Simulation summary

formula, space group, theory, result, measured
stannite Cu2CdSnSe4, I-42m, PBE0, volume 24.8 Å³ per atom, volume = 24.26 Å³/atom (diffraction)
α-Cr2O3, -, rVV10, lattice constant a 4.968 Å; lattice constant c 13.851 Å, "a = 4.959, c = 13.594 Å (rhombohedral)"
B1 AgF, -, r2SCAN, lattice constant a 4.921 Å, "a = 4.92 Å (rocksalt, 298 K)"
MnP-type IrSi, -, HSEsol, volume 13.7 Å³ per atom, volume = 13.99 Å³/atom (diffraction)
galaxite (Al2MnO4), -, RPBE, volume 10.3 Å³ per atom, -
BaGd2ZnO5, Pnma, r²SCAN0, calculated band gap 5.66 eV, -
Pd2HfGa, Fm-3m, rVV10, volume 16.9 Å³ per atom, -
L12 Ni3Fe, "Pm-3m, cubic", OFR2, volume 10.7 Å³ per atom, volume = 11.14 Å³/atom (diffraction)
marcasite-type OsP2, -, PBE0, calculated band gap 2.09 eV, "optical gap = 1.2 eV (ceramic, 298 K, approximate, sintered sample, diffuse reflectance)"
L12-ordered IrMn3, -, "PET-OMat (a learned potential that was trained on PBE), at its own relaxed structure and not DFT's", formation energy -0.14 eV per atom, -
Al, Fm-3m, vdW-DF2, longitudinal speed of sound 5.70 km/s; transverse speed of sound 2.71 km/s; Debye temperature 353 K, "longitudinal speed of sound = 6.32 km/s (at 5 MHz), transverse speed of sound = 3100 m/s (fcc, 293 K), Debye temperature = 420 K (approximate value)"
RhGe, "Pnma, orthorhombic", HSE06+D3, formation energy -0.80 eV per atom, formation enthalpy = -110 kJ/mol (by direct synthesis calorimetry)
BaNd2Ti3O10, P21/m, BLYP, volume 13.8 Å³ per atom, volume = 12.99 Å³/atom (diffraction)
1T-ZrSe2, -, optB86b-vdW, formation energy -1.37 eV per atom, -
olivine-type Al2BeO4, -, rev-vdW-DF2, volume 8.3 Å³ per atom, volume = 8.14 Å³/atom (diffraction)
tetragonal WCaO4, -, r2SCAN, bulk modulus 85 GPa, bulk modulus = 78 GPa